r²SCAN+D3(BJ) run on monoclinic Sn7GeAs8Se8 (space group No. 3) (remark: doubtful) finished: direction-averaged hole mass m_h (harmonic mean) = 0.586 m0
HSE06+D3 run on RbTaSCl4 (space group C2) finished: lowest ω_opt(Γ) (< 0 if imaginary) = 41.01 1/cm
GGA-PBEsol run on tetragonal PtS (space group No. 84), (001)-plane biaxial strain: +0.75% finished: volume = 16.9 Å^3/atom; vs measured: unstrained PtS (P42/mmc): volume = 18.36 Å³/atom (diffraction)
r²SCAN run on orthorhombic In3AlP3Sb (space group No. 25), (100)-plane biaxial strain: +1% finished: lowest ω_opt(Γ) (< 0 if imaginary) = 63.03 1/cm
GGA-PBEsol run on trigonal BaLaSi2Ge2 (space group No. 164) finished: incompressibility = 61 GPa
MACE-MPA-0 (machine-learned potential) run on RbFeO6Cl (space group P312) finished: incompressibility = 46 GPa
HSE run on LaYInCd (space group F-43m) finished: elastic constant C44 = 47.73 GPa, Poisson's ratio ν_H in the Hill approximation = 0.267, longitudinal sound speed in the polycrystalline material = 3.791 km s⁻¹, transverse acoustic velocity v_T in polycrystalline form = 2.139 km s⁻¹, elastic Debye temperature θ_D = 231.3 K
PET-OMat-S (machine-learned potential) run on cubic MgAgSn (space group No. 216) finished: incompressibility = 53 GPa
optPBE-vdW run on monoclinic CuZr2 (space group No. 12), under an applied pressure of 5 GPa finished: average DOS within approximately ±0.2 eV of the Fermi level = 0.985 states/eV per atom
HSE run on monoclinic Ir2In2B (space group No. 12) finished: average DOS within approximately ±0.4 eV of the Fermi level = 0.272 states/eV per atom
RPA@PBEsol run on cubic Ru2GaGe (space group No. 225) (remark: doubtful: it includes the strain energy of another functional's geometry) finished: formation energy = -0.31 eV atom⁻¹
optB88-vdW run on tetragonal LuIn2Al (space group No. 123) (remark: doubtful) finished: mean magnitude of the group velocity on the Fermi surface = 7.172 10⁵ m/s
DFT-LDA run on Zn2WMoN4 (space group P-6m2) (remark: doubtful: the gap is so narrow that the bands may be inverted) finished: electron effective mass = 0.48 m0
HSE run on rhombohedral Ba3TiS4O (space group No. 160) finished: mass density = 3.766 g cm⁻³, mean NN distance = 2.456 angstrom, a = 9.393 angstrom, lattice constant c = 10.46 angstrom, average distance from the Ti site to its first coordination shell = 1.726 angstrom
HSE run on WPd3 (space group P63/mmc) finished: incompressibility = 244 GPa
HSE run on tetragonal BaGa2Te4 (space group No. 125) finished: ω_max(Γ) of the simulation cell = 238.4 1/cm